First-principles data

PBE+D3 gives double perovskite Cs₂TlAgBr₆ a volume per atom of 34.5 A^3/atom.
HISS predicts that jeppeite (K<sub>2</sub>Ti<sub>6</sub>O<sub>13</sub>) (on the r2SCAN structure) has a calculated smallest direct gap of 5.31 eV. Experimentally, K2Ti6O13 (C2/m) has a band gap of 3.5 eV (powder).
PBE0 predicts that BaLa2In2Se7 (space group Pbam) (on the r2SCAN+rVV10 structure) has a calculated band gap of 2.16 eV.
vdW-DF3-opt2 predicts that SrIn2O4 (space group Pnma) has an a-axis length of 9.854 angstrom, a unit-cell parameter b of 3.292 angstrom and a unit-cell edge length c of 11.551 angstrom. Experiment gives SrIn2O4 (Pnma) a = 9.809, b = 3.265, c = 11.449 Å (diffraction, on the paper's own axes).
BLYP gives NiSO4·H2O (space group C2/c) a calculated smallest direct gap of 1.58 eV.
G0W0@r²SCAN predicts that chalcopyrite LiInTe<sub>2</sub> (space group I-42d, No. 122) (on the r2SCAN+rVV10 structure) has a calculated band gap of 2.75 eV. In the lab, it shows a band gap of 1.46 eV (chalcopyrite).
r²SCAN-L predicts that HfAu3 (space group Pmmn) has an enthalpy of formation of -0.42 eV/atom.
vdW-DF-cx predicts that wakefieldite (YVO<sub>4</sub>) has a volume per atom of 13.2 A^3/atom. Experiment gives it a volume of 13.28 Å³/atom (diffraction).
LAK predicts that EuSe2 (space group I4/mcm) has a magnetization M of 2.33 μB/atom. In the lab, it shows a saturation moment per atom of 2.333 μB (tetragonal, single crystal, in a saturating field, 2 K, isothermal magnetisation).
HSE06+D3 predicts that BaNd2Ti3O10 (space group P21/m) (remark: it relaxed far from the starting structure; 4f levels left out) has a calculated band gap of 4.02 eV.
MS2 predicts that La2Zr2O7 (space group Fd-3m) has an enthalpy of formation of -3.61 eV/atom. In experiments on it, the formation enthalpy is -4102 kJ/mol (powder, 298 K, high-temperature oxide melt drop solution calorimetry).
r²SCAN+D3 gives CrF3 (space group R-3c) (remark: D3 may have made this false) a spin moment of chromium of 2.38 μB. In experiments on CrF3 (R-3c), the ordered moment is 3 μB (for Cr, 4.2 K).
rVV10 predicts that alpha-WCl<sub>6</sub> has an a-axis length of 6.058 angstrom and a unit-cell edge length c of 16.588 angstrom. As measured, it has a = 6.088, c = 16.68 Å (α).
rev-vdW-DF2 gives La<sub>5</sub>Si<sub>3</sub> (space group I4/mcm, No. 140) a volume per atom of 27.3 A^3/atom. Experiment gives it a volume of 28.05 Å³/atom (diffraction).
GGA-PBE gives Ba<sub>3</sub>ThSe<sub>7</sub> (space group Imm2, No. 44) an enthalpy of formation of -1.66 eV/atom.
GLLB-SC predicts that kesterite Cu2ZnGeS4 (space group I-4) (on the r2SCAN structure) has a calculated band gap of 1.80 eV. Experiment gives it a band gap of 1.85 eV (kesterite, direct).